Computed values

optB88-vdW gives the (11-20) surface of hcp Hf (space group P63/mmc) (4.8 Å film) a computed bandgap of 0.00 eV. Measurements on bulk Hf (P63/mmc) find a band gap of 0 eV (a metal, no gap).
MACE-MPA-0 (machine-learned potential) gives the As_Ge defect (site 2 of 2) in rhombohedral C1 Ge2 Si5 (space group R3m) (1/8 substitution) a substitutional energy of -0.16 eV.